Computed values

| Formula | Space group | expt. | Method | V/N [Å³/atom] |
|---|---|---|---|---|
| A15 V3Au | - | V3Au (Pm-3m): volume 15.57 Å³/atom (diffraction) | DFT-r2SCAN | 14.2 |
| TiTaMnIr | F-43m | - | rMS-RPBEl | 14.6 |
| Li2Ba2PAs | No. 187 | - | DFT-PBEsol | 25.6 |
| SrH2Se2 | No. 12 | - | r2SCAN+D4 | 24.8 |